With DFT-HSE06, we obtain for scheelite-type HfGeO$_4$ a mean atomic volume of 10.3 Å^3/atom. Experiment gives it a volume of 10.34 Å³/atom (diffraction). With an independent-particle absorption spectrum (r2SCAN, shifted to HSE06's gap), we obtain for CuSnSbSe$_3$ in Pmn2$_1$ an electronic contribution to the relative permittivity at the independent-particle level of 9.76, a static birefringence Δn (IPA) of 0.029, a static refractive index in the independent-particle approximation of 3.12, a polarization-dependent absorption edge shift of 0.24 eV and a calculated absorption onset relative to the band gap of 0.50 eV. With DFT-r2SCAN, we obtain for Ti$_5$Sn$_3$O in P6$_3$/mcm a line resistivity at 8 nm linewidth and 300 K (square cross-section, r2SCAN) of 44.9 μΩ·cm. With r2SCAN+rVV10, from the optical spectrum, we obtain for Y$_4$CdTe$_3$ in Pm-3m a Drude plasma energy ħω_p of 2.78 eV. Calculations on Ca$_2$Mg$_2$Cd in I4/mmm with DFT-r2SCAN yield a net magnetization of 0.00 Bohr magnetons per atom. Calculations on TaNiPt$_2$ in Pmmn with r2SCAN+rVV10 yield a mean atomic volume of 14.3 Å^3/atom. Calculations on CsInSBr2 in P2_1/c with r2SCAN+rVV10 yield a formation enthalpy of -1.28 eV/atom. With DFT-r2SCAN, we obtain for Ca$_2$MgTeO$_6$ in R-3 a net magnetization of 0.00 Bohr magnetons per atom. With r2SCAN+rVV10, we obtain for RbTh$_2$PdAs$_3$ in P-6m2 a mass per unit volume of 7.42 g cm⁻³ and a cohesion energy of 5.08 eV/atom. Calculations on ZnBe$_2$I$_4$Cl$_2$ in Ibam with r2SCAN+rVV10 yield a mass per unit volume of 3.72 g cm⁻³, an E$_{compound}$ − E$_{competing}$ phases of 40 meV per atom and a cohesion energy of 2.96 eV/atom. With DFT-HSE06, we obtain for Na$_2$TiSi$_2$O$_7$·2H$_2$O in C2 a calculated min. direct gap of 5.52 eV. With r2SCAN+rVV10, we obtain for BiSI in P4/nmm a mass per unit volume of 6.23 g cm⁻³ and a cohesion energy of 2.71 eV/atom. In experiments on BiSI (paraelectric phase I, Pnma), the density is 6.75 g/cm³ (X-ray density). With r2SCAN, of the electrons alone, at long wavelengths, we obtain for post-aragonite BaCO$_3$ an index of refraction of 1.750 and a refractive index anisotropy (Δn) of 0.168. As measured, BaCO3 (Pnma) has a refractive index of 1.6 (pigment). As measured, BaCO3 (witherite, Pnma) has a size of the birefringence of 0.148 (at 589 nm, gamma minus alpha). Calculations on LiRaH$_3$ in Pm-3m (carriers: holes) with PBEsol, with the gap widened to HSE06's yield a high-frequency dielectric constant with the band gap corrected to the HSE06 value of 4.4 and an ε$_{static}$ (E$_g$ widened to the HSE06 value) of 13.6. Calculations on SrPmAlO4 in I4mm with PBEsol, at 300 K with vibrations yield a PBEsol volume at 300 K including vibrational effects of 12.26 Å^3/atom. Calculations on CsSbO$_2$ in Pma2 with r2SCAN+rVV10 yield a mass per unit volume of 4.95 g cm⁻³, an E$_{compound}$ − E$_{competing}$ phases of 39 meV per atom and a cohesion energy of 3.96 eV/atom. With DFT-r2SCAN, we obtain for Ta$_2$Ni$_2$H$_3$ in P-4m2 a mass per unit volume of 12.48 g cm⁻³, an E$_{compound}$ − E$_{competing}$ phases of 95 meV per atom, a cohesion energy of 4.73 eV/atom and a DOS(E$_F$) of 0.51 per eV per atom. With DFT-r2SCAN, we obtain for TiCoNiBe$_3$ in P-6m2 (remark: the magnetic order is undecided) a maximum magnetic moment on an individual atom of 0.29 μB, a J$_s$ of 0.13 T, a magnitude of the spin polarization at the Fermi level of 10 % and a min(E$_{non}$-FM) − E$_{FM}$ of 0.0 meV per magnetic atom. With PBEsol, for the best-conducting or the mean polarisation, we obtain for BaGe$_2$F in P4/nmm (wavelength: 633, thickness: 10) an E$_{pl}$ of the lowest plasmon mode (best-conducting or average polarization) of 8.91 eV and an interband onset energy (interband ε₂ = 1, best-conducting or average polarisation) of 0.43 eV. With DFT-PBEsol, we obtain for Pd3Al2 in I4/mmm an electron-phonon-coupling-weighted log-average phonon energy of 13.2 meV and a λ × mean-squared phonon energy of 103 meV². With DFT-r2SCAN, we obtain for Si$_{15}$C$_{17}$ in I-43m a mean atomic volume of 10.0 Å^3/atom. Calculations on LaPt$_2$Cd$_2$ in I4/mmm with DFT-r2SCAN yield a maximum zone-center phonon frequency without the nonanalytic correction of 155 1/cm, a frequency of the lowest-lying optical mode of 63 1/cm and a vibrational frequency of lanthanum moving in phase with its own copies of 75 1/cm. Calculations on Pb$_2$SiO$_4$ in C2 with DFT-r2SCAN yield an optical dielectric constant calculated with r2SCAN of 3.36. Calculations on Ac$_2$MgTiO$_6$ in P2$_1$/m with DFT-HSE06 yield a calculated band gap of 4.34 eV. Calculations on Nb5Mo4Pd in P4/mmm with rev-vdW-DF2 yield a mass per unit volume of 9.53 g cm⁻³ and a DOS(E$_F$) of 0.97 per eV per atom. Calculations on InAlO$_2$ in R32 with DFT-r2SCAN yield a formation enthalpy of -2.26 eV/atom. With DFT-r2SCAN, we obtain for PbS in C2/m a mean atomic volume of 28.5 Å^3/atom. In experiments on PbS (Fm-3m), the volume is 25.91 Å³/atom (150 K, diffraction). Calculations on RbTl$_2$(IO$_3$)$_2$I in Cm with DFT-r2SCAN yield a net magnetization of 0.00 Bohr magnetons per atom. Calculations on La4PdTl12 in Im-3m with DFT-r2SCAN (remark: metallic, and in good metals electrons carry most of the heat) yield a Debye-averaged speed of sound of 1.74 km/s, a longitudinal sound velocity along the fastest direction of 2.90 km/s, a lowest elastic wave velocity along any direction of 1.51 km/s, a longitudinal acoustic impedance of the polycrystalline aggregate of 31.5 MRayl and an amorphous limit of the lattice thermal conductivity at 300 K from the Cahill model of 0.36 W m⁻¹ K⁻¹. Calculations on BaAlSiH in P3m1 with strained cells' levels (r2SCAN, without spin-orbit coupling) yield a valence-band deformation potential of 2.5 eV. Calculations on Cs2Au2Hg in Cm with optB86b-vdW yield a formation enthalpy of -0.25 eV/atom. With harmonic phonons (r2SCAN+U, with PBEsol+U's Born charges), we obtain for orthorhombic perovskite ScCrO$_3$ a lowest optical phonon frequency at Γ from r2SCAN+U (negative if imaginary) of 98 1/cm, a r2SCAN+U wavenumber of the highest optical mode at Γ excluding the non-analytical term of 714 1/cm, a minimum phonon frequency over cell-doubling q-points calculated with r2SCAN+U (negative values indicate imaginary modes) of 90 1/cm, an imaginary soft-mode frequency from r2SCAN with a Hubbard U correction (most negative value, 0 if none) of 0 1/cm, a maximum phonon frequency (r2SCAN+U) of 756 1/cm and a r²SCAN+U mean phonon frequency ⟨ω⟩ of 395 1/cm.